First-principles data

Formula	Symmetry	Case	expt.	Method	Remark	Result
MnCoGe	P-62m	-	-	PBEsol	-	length of lattice vector a 6.088 Å; unit-cell edge length c 3.494 Å; calculated density 8.282 g/cm3; nearest-neighbor distance averaged over all atoms 2.388 Å; shortest interatomic distance d_min 2.314 Å
CaMgCu	P31m, #157	-	-	r2SCAN	-	length of lattice vector a 7.568 Å; unit-cell edge length c 4.115 Å
2H-WSe2	P63/mmc	-	a = 3.282, c = 12.937 Å (2H)	r2SCAN+D3(BJ)	-	length of lattice vector a 3.299 Å; unit-cell edge length c 13.08 Å
Sn4GeSi7	P1, #1	-	-	r2SCAN	-	length of lattice vector a 4.103 Å; unit-cell edge length b 8.267 Å; unit-cell edge length c 9.243 Å
half-Heusler TiPtGe	F-43m, #216	Br(Ge), on 1 of 8 sublattice sites	-	r2SCAN	-	length of lattice vector a 5.995 Å; ⟨d_NN⟩ (dopant site, 4-fold coordination) 2.710 Å; volumetric strain based on volume per atom 2.410 %
Pd2AuZn	P4/mmm, #123	-	-	r2SCAN	-	length of lattice vector a 2.948 Å; unit-cell edge length c 6.930 Å
RhCo6Pt	P4/mmm, #123	Pd(Pt), on 1 of 4 sublattice sites	-	PBEsol	-	length of lattice vector a 3.594 Å; unit-cell edge length c 7.154 Å; ⟨d_NN⟩ (dopant site, 12-fold coordination) 2.543 Å; volumetric strain based on volume per atom -0.093 %
MgCd2Te3	Cc, #9	-	-	HSE06	-	length of lattice vector a 7.992 Å; unit-cell edge length b 13.84 Å; unit-cell edge length c 7.999 Å; calculated density 5.032 g/cm3; nearest-neighbor distance averaged over all atoms 2.810 Å; cell angle beta (conventional cell) 109.5 °
Mg2SiTe4	I-42m, #121	-	-	HSE06	-	length of lattice vector a 6.631 Å; unit-cell edge length c 11.05 Å
In9SnBi2	P4/mmm, #123	-	-	r2SCAN	-	length of lattice vector a 4.749 Å; unit-cell edge length c 14.81 Å
ZnTe	P6422, #181	Ga(Zn), on 1 of 12 sublattice sites	-	r2SCAN	-	length of lattice vector a 4.303 Å; unit-cell edge length c 9.819 Å; ⟨d_NN⟩ (dopant site, 4-fold coordination) 2.807 Å; volumetric strain based on volume per atom 1.342 %
LaPdSn2	Cmcm, #63	-	-	r2SCAN	-	length of lattice vector a 4.563 Å; unit-cell edge length b 19.21 Å; unit-cell edge length c 4.632 Å; calculated density 7.895 g/cm3; nearest-neighbor distance averaged over all atoms 2.843 Å; shortest interatomic distance d_min 2.595 Å
SrRu2O6	P-31m, #162	-	a = 5.206, c = 5.235 Å (295 K, powder diffraction)	r2SCAN	-	length of lattice vector a 5.258 Å; unit-cell edge length c 5.107 Å; calculated density 5.239 g/cm3; nearest-neighbor distance averaged over all atoms 1.996 Å; shortest interatomic distance d_min 1.929 Å
Ba3Ti2SnO9	Cmm2, #35	-	-	HSE06	-	length of lattice vector a 5.666 Å; unit-cell edge length b 17.00 Å; unit-cell edge length c 4.130 Å
orthorhombic CuGeO3	Pmma	Sb substituting for Ge, 25% Sb	-	r2SCAN+D3(BJ)	not the ground state; doubtful	length of lattice vector a 8.031 Å; volumetric strain based on volume per atom 2.005 %
LaCoC2	P41	Rh substituting for Co, 12.5% Rh	-	r2SCAN	-	length of lattice vector a 3.878 Å; unit-cell edge length c 14.57 Å; ⟨d_NN⟩ (dopant site, 4-fold coordination) 2.138 Å; volumetric strain based on volume per atom 1.513 %
chalcopyrite AgInS2	-	Ti(Ag), on 1 of 8 sublattice sites	-	r2SCAN	-	length of lattice vector a 5.877 Å; unit-cell edge length c 11.49 Å; ⟨d_NN⟩ (dopant site, 4-fold coordination) 2.461 Å; volumetric strain based on volume per atom 0.716 %
KPb2C2O6F	P63/mmc, #194	-	a = 5.3, c = 13.93 Å, density 5.807 g/cm³ (X-ray density)	HSE06+D3	-	length of lattice vector a 5.296 Å; unit-cell edge length c 14.08 Å; calculated density 5.755 g/cm3; nearest-neighbor distance averaged over all atoms 1.664 Å; average interlayer spacing 7.039 Å
Zr2Ta2Se7S	P3m1, #156	widely separated impurity pair	-	r2SCAN+D3(BJ)	-	length of lattice vector a 7.239 Å; unit-cell edge length c 12.34 Å; closest separation of the S atom pair 6.128 Å
Nb3Mo2	I4/mmm, #139	Mn(Mo), on 1 of 10 sublattice sites	-	r2SCAN	-	length of lattice vector a 3.217 Å; unit-cell edge length c 16.17 Å; ⟨d_NN⟩ (dopant site, 8-fold coordination) 2.742 Å; volumetric strain based on volume per atom -1.050 %
ordered SrS0.8Se0.2	C2/m, #12	-	-	HSE06	-	length of lattice vector a 14.27 Å; unit-cell edge length b 4.300 Å; unit-cell edge length c 10.54 Å; calculated density 3.809 g/cm3; nearest-neighbor distance averaged over all atoms 3.015 Å; cell angle beta (conventional cell) 119.5 °
SrCaAg3	Cmcm, #63	Hf(Ca), on 1 of 6 sublattice sites	-	r2SCAN	-	length of lattice vector a 3.946 Å; unit-cell edge length b 28.06 Å; unit-cell edge length c 4.675 Å; ⟨d_NN⟩ (dopant site, 7-fold coordination) 2.966 Å; volumetric strain based on volume per atom -3.278 %
MnFeIr2Co2Ga2	P-4m2, #115	-	-	r2SCAN	-	length of lattice vector a 4.171 Å; unit-cell edge length c 5.896 Å
NbCoAs	Pnma, #62	-	-	PBEsol	-	length of lattice vector a 6.223 Å; unit-cell edge length b 3.716 Å; unit-cell edge length c 7.061 Å; calculated density 9.224 g/cm3; nearest-neighbor distance averaged over all atoms 2.411 Å; shortest interatomic distance d_min 2.311 Å
BaCu3O4	Cmmm, #65	Sb(Cu) (site 2 of 2), on 1 of 12 sublattice sites	-	r2SCAN	-	length of lattice vector a 5.523 Å; unit-cell edge length b 11.08 Å; unit-cell edge length c 3.979 Å; ⟨d_NN⟩ (dopant site, 4-fold coordination) 2.067 Å; volumetric strain based on volume per atom 1.812 %
AlB2-type ZrB2	-	La(Zr), on 1 of 8 sublattice sites	-	r2SCAN	-	length of lattice vector a 3.196 Å; unit-cell edge length c 3.663 Å; ⟨d_NN⟩ (dopant site, 12-fold coordination) 2.677 Å; volumetric strain based on volume per atom 5.016 %
ZrTiSi2O8	I-4m2, #119	-	-	HSE06	-	length of lattice vector a 6.461 Å; unit-cell edge length c 5.906 Å; calculated density 4.354 g/cm3; nearest-neighbor distance averaged over all atoms 1.694 Å; average distance from Ti to its 8 nearest neighbors 2.114 Å
famatinite-type InGa3P4	I-42m	-	-	r2SCAN	-	length of lattice vector a 5.565 Å; unit-cell edge length c 11.11 Å
Y2Ir3Si5	C2/c, #15	In(Si) (site 3 of 3), on 1 of 20 sublattice sites	-	r2SCAN	-	length of lattice vector a 12.90 Å; unit-cell edge length b 9.994 Å; unit-cell edge length c 5.819 Å; ⟨d_NN⟩ (dopant site, 5-fold coordination) 2.677 Å; volumetric strain based on volume per atom 1.487 %
ZrPd2Si2	I4/mmm, #139	As(Si), on 1 of 10 sublattice sites	-	r2SCAN	-	length of lattice vector a 3.942 Å; unit-cell edge length c 10.26 Å; ⟨d_NN⟩ (dopant site, 5-fold coordination) 2.499 Å; volumetric strain based on volume per atom 0.887 %
LaCrP2O8	P-3, #147	-	-	r2SCAN	-	length of lattice vector a 4.887 Å; unit-cell edge length c 6.905 Å
ordered AlP0.5As0.5	-	(110)-oriented film, ~8 Å thick	-	PBEsol	-	length of lattice vector a 6.820 Å; unit-cell edge length b 6.820 Å; nearest-neighbor distance averaged over all atoms 2.364 Å; vertical distance between the top and bottom atoms 6.413 Å